Computed values

Q: What does GGA-PBEsol give for HfFePd6 (P4/mmm) (-2.4% biaxial strain in the (001) plane)?
A: The unit-cell parameter a is 3.802 Å, the lattice parameter c is 7.992 Å, the ρ is 12.54 g/cc, the average nearest-neighbor distance is 2.689 Å, the shortest bond length from Hf to its first coordination sphere is 2.689 Å and the largest Hf–ligand distance in the first coordination shell is 2.792 Å.

Task: estimate the r²SCAN result for rhombohedral ordered Ta0.2Nb0.8N (R-3m) (under 6 GPa).
Answer: unit-cell parameter a 3.102 Å, lattice parameter c 37.95 Å, ρ 9.807 g/cc, average nearest-neighbor distance 2.183 Å, shortest bond length from Ta to its first coordination sphere 2.164 Å and largest Ta–ligand distance in the first coordination shell 2.164 Å

Task: estimate the r²SCAN result for orthorhombic Mg4La2PtAg (Amm2).
Answer: unit-cell parameter a 8.315 Å, cell parameter along the b axis 4.448 Å, lattice parameter c 10.54 Å, ρ 5.777 g/cc and average nearest-neighbor distance 2.859 Å

Q: What does r²SCAN give for tetragonal RuCo2CuAl4 (I4/mmm) ((001) biaxial strain, ε = +0.75%)?
A: The unit-cell parameter a is 3.975 Å, the lattice parameter c is 12.39 Å, the ρ is 6.622 g/cc, the average nearest-neighbor distance is 2.460 Å, the shortest bond length from Co to its first coordination sphere is 2.418 Å and the largest Co–ligand distance in the first coordination shell is 2.496 Å.

Q: What does r²SCAN+D3(BJ) give for Ta2SiSeTe (P3m1)?
A: The unit-cell parameter a is 3.635 Å, the lattice parameter c is 9.413 Å, the ρ is 9.195 g/cc, the average nearest-neighbor distance is 2.593 Å, the shortest bond length from Te to its first coordination sphere is 2.830 Å and the largest Te–ligand distance in the first coordination shell is 2.830 Å.

Q: What does r²SCAN give for Sc6Sn2O (P-3m1)?
A: The unit-cell parameter a is 6.332 Å, the lattice parameter c is 5.161 Å, the ρ is 4.848 g/cc and the average nearest-neighbor distance is 2.434 Å.

Task: estimate the GGA-PBEsol result for trigonal Mn3NbZn8 (P3m1) (under 10 GPa).
Answer: unit-cell parameter a 4.771 Å, lattice parameter c 7.686 Å, ρ 8.558 g/cc and average nearest-neighbor distance 2.463 Å

Task: estimate the r²SCAN result for orthorhombic Y2Zr2BiSb (Cmcm).
Answer: unit-cell parameter a 6.088 Å, cell parameter along the b axis 16.82 Å, lattice parameter c 6.089 Å, ρ 7.361 g/cc and average nearest-neighbor distance 3.092 Å

Q: What does HSE give for orthorhombic Li6TaBiO8 (Fmm2) (-3% [010] uniaxial strain)?
A: The unit-cell parameter a is 12.00 Å, the cell parameter along the b axis is 11.78 Å, the lattice parameter c is 8.675 Å, the ρ is 6.062 g/cc, the average nearest-neighbor distance is 1.971 Å and the shortest bond length from Bi to its first coordination sphere is 1.996 Å.

Q: What does r²SCAN give for tetragonal IrTi4Al5 (P4/mmm)?
A: The unit-cell parameter a is 2.854 Å, the lattice parameter c is 19.23 Å, the ρ is 5.498 g/cc and the average nearest-neighbor distance is 2.759 Å.

Experiment gives AgCrP2S6 (P2/c) a = 6.747, b = 10.633, c = 5.886 Å (single crystal, 300 K, single-crystal X-ray diffraction, on the paper's own axes).
Task: estimate the r²SCAN+rVV10 result for monoclinic silver chromium thiophosphate (AgCrP2S6) (P2/c) (+2.4% [001] uniaxial strain) (remark: not the ground state).
Answer: unit-cell parameter a 6.771 Å, cell parameter along the b axis 10.48 Å, lattice parameter c 6.056 Å, ρ 3.344 g/cc, average nearest-neighbor distance 2.125 Å and shortest bond length from Cr to its first coordination sphere 2.429 Å

Q: What does r²SCAN give for monoclinic HfZr2O (C2) (under 6 GPa)?
A: The unit-cell parameter a is 5.526 Å, the cell parameter along the b axis is 9.646 Å, the lattice parameter c is 5.098 Å, the ρ is 9.212 g/cc, the average nearest-neighbor distance is 2.226 Å and the shortest bond length from Zr to its first coordination sphere is 2.240 Å.

Task: estimate the r²SCAN result for orthorhombic ordered Ca4Mg2.5Zn0.5 (Cmmm) (under 4 GPa) (remark: doubtful).
Answer: unit-cell parameter a 5.132 Å, cell parameter along the b axis 30.16 Å and lattice parameter c 5.131 Å

Q: What does r²SCAN give for tetragonal In2B3N5 (I-4m2) (under 4 GPa)?
A: The unit-cell parameter a is 2.836 Å, the lattice parameter c is 22.25 Å, the ρ is 6.160 g/cc, the average nearest-neighbor distance is 1.767 Å, the shortest bond length from In to its first coordination sphere is 2.063 Å and the largest In–ligand distance in the first coordination shell is 2.099 Å.

Task: estimate the HSE result for orthorhombic InAl2P2Sb (Imm2).
Answer: unit-cell parameter a 4.100 Å, cell parameter along the b axis 4.141 Å, lattice parameter c 17.50 Å, ρ 3.940 g/cc and average nearest-neighbor distance 2.473 Å

Q: What does r²SCAN give for rhombohedral KAgCl3 (R-3c) ((0001) biaxial strain, ε = +1.6%)?
A: The unit-cell parameter a is 7.274 Å, the lattice parameter c is 16.93 Å, the ρ is 3.252 g/cc, the average nearest-neighbor distance is 2.702 Å, the shortest bond length from Ag to its first coordination sphere is 2.552 Å and the largest Ag–ligand distance in the first coordination shell is 2.552 Å.

Q: What does r²SCAN give for tetragonal Cr8Ir (I4/mmm) (+3% [001] uniaxial strain)?
A: The unit-cell parameter a is 8.525 Å, the lattice parameter c is 2.928 Å, the ρ is 9.493 g/cc, the average nearest-neighbor distance is 2.411 Å, the shortest bond length from Ir to its first coordination sphere is 2.572 Å and the largest Ir–ligand distance in the first coordination shell is 2.928 Å.

Q: What does r²SCAN give for orthorhombic Rh3Pt4 (Immm) (under 4 GPa)?
A: The unit-cell parameter a is 2.736 Å, the cell parameter along the b axis is 3.860 Å, the lattice parameter c is 19.17 Å, the ρ is 17.87 g/cc, the average nearest-neighbor distance is 2.720 Å and the shortest bond length from Rh to its first coordination sphere is 2.713 Å.

Q: What does r²SCAN give for Al2Ga2N3As (P3m1) (-1.2% uniaxial strain along [0001])?
A: The unit-cell parameter a is 3.340 Å, the lattice parameter c is 11.04 Å, the ρ is 4.831 g/cc, the average nearest-neighbor distance is 1.963 Å, the shortest bond length from As to its first coordination sphere is 2.289 Å and the largest As–ligand distance in the first coordination shell is 2.430 Å.

Q: What does r²SCAN give for RuCoPbO6 (P312)?
A: The unit-cell parameter a is 5.046 Å, the lattice parameter c is 4.896 Å, the ρ is 7.125 g/cc and the average nearest-neighbor distance is 1.927 Å.

Q: What does r²SCAN give for rhombohedral MgCd2ZnTe4 (R3m)?
A: The unit-cell parameter a is 4.538 Å, the lattice parameter c is 89.30 Å, the ρ is 5.161 g/cc, the average nearest-neighbor distance is 2.757 Å, the shortest bond length from Cd to its first coordination sphere is 2.811 Å and the largest Cd–ligand distance in the first coordination shell is 2.834 Å.

Q: What does r²SCAN+D3(BJ) give for monoclinic C5H11NO2 (P2_1/c) (under 2 GPa)?
A: The unit-cell parameter a is 5.037 Å, the cell parameter along the b axis is 8.711 Å, the lattice parameter c is 12.80 Å, the ρ is 1.412 g/cc, the average nearest-neighbor distance is 1.124 Å and the shortest bond length from N to its first coordination sphere is 1.011 Å.

Q: What does GGA-PBEsol give for orthorhombic Fr2Bi3 (Fmmm)?
A: The unit-cell parameter a is 8.902 Å, the cell parameter along the b axis is 12.61 Å, the lattice parameter c is 16.18 Å, the ρ is 7.847 g/cc and the average nearest-neighbor distance is 3.407 Å.

Task: estimate the r²SCAN result for rhombohedral Mn7Co (R-3m).
Answer: unit-cell parameter a 4.373 Å, lattice parameter c 21.36 Å, ρ 6.244 g/cc and average nearest-neighbor distance 2.584 Å

Task: estimate the r²SCAN result for BaMgCu (P4/nmm) (+2% biaxial strain in the (001) plane).
Answer: unit-cell parameter a 4.441 Å, lattice parameter c 9.231 Å, ρ 4.107 g/cc, average nearest-neighbor distance 2.970 Å, shortest bond length from Mg to its first coordination sphere 2.745 Å and largest Mg–ligand distance in the first coordination shell 3.140 Å

Q: What does HSE give for tetragonal MgBeSi2As4 (I-4) ((001) biaxial strain, ε = -1%)?
A: The unit-cell parameter a is 5.510 Å, the lattice parameter c is 10.97 Å, the ρ is 3.880 g/cc, the average nearest-neighbor distance is 2.337 Å, the shortest bond length from Mg to its first coordination sphere is 2.531 Å and the largest Mg–ligand distance in the first coordination shell is 2.531 Å.

Q: What does HSE06+D3 give for triclinic HfZr2S5Te (P1) ((001) biaxial strain, ε = +2%)?
A: The unit-cell parameter a is 6.529 Å, the cell parameter along the b axis is 6.531 Å, the lattice parameter c is 7.311 Å, the ρ is 4.655 g/cc, the average nearest-neighbor distance is 2.590 Å and the shortest bond length from Hf to its first coordination sphere is 2.540 Å.

Q: What does HSE06+D3 give for bromoform (CHBr3) (P6_3) (under 8 GPa)?
A: The unit-cell parameter a is 5.785 Å, the lattice parameter c is 6.086 Å, the ρ is 4.758 g/cc, the average nearest-neighbor distance is 1.569 Å, the shortest bond length from C to its first coordination sphere is 1.079 Å and the largest C–ligand distance in the first coordination shell is 1.079 Å.

Q: What does r²SCAN give for monoclinic ordered Hf2Te2.5S0.5 (C2/m) (remark: doubtful)?
A: The unit-cell parameter a is 17.39 Å.

Task: estimate the r²SCAN result for monoclinic Cd5BeS3Te3 (Cm) ((001) biaxial strain, ε = -1.2%).
Answer: unit-cell parameter a 15.89 Å, cell parameter along the b axis 4.250 Å, lattice parameter c 10.09 Å, ρ 5.297 g/cc, average nearest-neighbor distance 2.488 Å and shortest bond length from S to its first coordination sphere 2.106 Å

Q: What does r²SCAN+D3(BJ) give for trigonal Ta2Sn3Te10 (P-3m1)?
A: The unit-cell parameter a is 3.961 Å, the lattice parameter c is 33.66 Å, the ρ is 7.242 g/cc, the average nearest-neighbor distance is 2.884 Å, the shortest bond length from Te to its first coordination sphere is 2.841 Å and the largest Te–ligand distance in the first coordination shell is 2.915 Å.

Experimentally, unstrained BaRuO3 (9R, R-3m) has a = 5.75, c = 21.6 Å (ceramic).
Task: estimate the r²SCAN result for 9R-barium ruthenium trioxide (+0.75% [1-100] uniaxial strain).
Answer: unit-cell parameter a 5.782 Å, lattice parameter c 21.55 Å, ρ 6.895 g/cc, average nearest-neighbor distance 2.168 Å, shortest bond length from O to its first coordination sphere 1.973 Å and largest O–ligand distance in the first coordination shell 2.009 Å